| Crystal | Symmetry | System | experimental value | Functional | Cell volume per atom [Å3/atom] |
|---|---|---|---|---|---|
| Ir2LaSi2 | No. 129 | [001] axis strained uniaxially by +1% | unstrained Ir2LaSi2 (I4/mmm): volume = 17.18 Å³/atom (diffraction) | PET-MAD-S 1.6 (machine-learned potential) | 17.7 |
| TaWCSi | R3m | - | - | DFT-PBE | 13.7 |
| GeSiO4 | Pmn21 | +1.6% biaxial strain in the (001) plane | - | DFT-PBEsol | 8.8 |
| NiIrGeSi | No. 6 | - | - | DFT-PBE | 14.4 |
| AlTi4N3 | No. 194 | [11-20] axis strained uniaxially by +1.2% | unstrained AlTi4N3 (P63/mmc): volume = 11.33 Å³/atom (diffraction) | PET-MAD-S 1.6 (machine-learned potential) | 11.4 |
| TiHfSr2O6 | No. 99 | - | - | DFT-PBE | 13.3 |
| ZnSn3O4 | No. 42 | - | - | r2SCAN+D3(BJ)-ATM | 16.9 |
| NbNa3O8 | No. 121 | - | - | SevenNet-0 (machine-learned potential) | 13.5 |
| Cd2Zn6S7Se | Cm | +1.5% biaxial strain in the (010) plane | - | Stillinger-Weber (force field) | 21.8 |
| Zn2CdO3 | No. 119 | under biaxial strain of +1.5% in the (001) plane | - | DFT (LDA) | 12.6 |
| MoWS2Se2 | No. 156 | [11-20] axis strained uniaxially by -2% | - | PET-OMat-S+D3(BJ) (machine-learned potential) | 18.4 |
| Cr2K3CsF12 | No. 115 | - | - | PBE+U | 17.9 |